According to HSE06@PBE, a two-dimensional (2D) nanosheet of SnPbSe<sub>2</sub> (on the lattice of SnHgSe2) has a theoretical E<sub>g</sub>^dir of 1.212 eV.
According to HSE06+D3(BJ), C<sub>8</sub>H<sub>8</sub>I<sub>4</sub> (space group P2<sub>1</sub>/c, No. 14) (+3% uniaxial strain along [010], other dimensions held) has a theoretical E<sub>g</sub>^dir of 3.607 eV and a hole effective mass (harmonic mean over directions) of 1.303 mₑ.
At the LAK level, Ca<sub>2</sub>ScTaO<sub>6</sub> (space group Fm-3m, No. 225) (on the lattice of Ca2ScBiO6) shows a theoretical E<sub>g</sub>^dir of 3.847 eV.
According to DD-r2SCANH, Sc<sub>2</sub>O<sub>3</sub> (space group Pbca, No. 61) (+1.2% biaxial strain in the (100) plane) has a theoretical E<sub>g</sub>^dir of 6.673 eV. In the lab, unstrained Sc2O3 (cubic, Ia-3) shows a band gap of 6.0 eV.
According to PBE0, KBe<sub>4</sub>As<sub>2</sub>P (space group C2/m, No. 12) has a theoretical E<sub>g</sub>^dir of 2.273 eV.
At the DFT (PBEsol) level, K<sub>2</sub>GeF<sub>6</sub> (space group P-3m1, No. 164) shows a theoretical E<sub>g</sub>^dir of 6.047 eV.
At the PBE0-1/3 level, Lu<sub>3</sub>O<sub>4</sub>Br (space group P4/mmm, No. 123) shows a theoretical E<sub>g</sub>^dir of 4.514 eV.
According to PBE0-1/3, Cu<sub>2</sub>Mo<sub>2</sub>O<sub>7</sub> (space group P-1, No. 2) has a theoretical E<sub>g</sub>^dir of 3.794 eV, a G<sub>VRH</sub> of 16.17 GPa, a Hill-averaged Young's modulus of 44.70 GPa, a Hill-averaged Poisson ratio of 0.382, a longitudinal sound velocity v<sub>l</sub> (polycrystalline) of 4.129 km/s and an aggregate shear-wave velocity V<sub>S</sub> of 1.804 km/s.
At the HSE06 hybrid DFT level, Li2CdPbO4 (space group P2/m) shows a theoretical E<sub>g</sub>^dir of 2.174 eV.
At the HSE06 hybrid DFT level, Ge4Se3Te (space group Pm) shows a theoretical E<sub>g</sub>^dir of 1.047 eV.
According to HSE06 hybrid DFT, scheelite-type ScVO<sub>4</sub> (space group I4<sub>1</sub>/a, No. 88) (-0.5% biaxial strain in the (001) plane) has a theoretical E<sub>g</sub>^dir of 4.097 eV, a strain energy per atom of 0.654 meV/atom and a mean in-plane normal stress in the tension-positive convention of -1.782 GPa. Experiment gives unstrained ScVO4 (I41/amd) an optical gap of 3.49 eV (77 K, lowest band of the luminescence excitation spectrum).
According to r2SCAN+D3(BJ), C16H4F6P2Se2 (space group P-1) (at 6 GPa) (remark: doubtful: the cell isn't fully relaxed) has a theoretical E<sub>g</sub>^dir of 1.293 eV.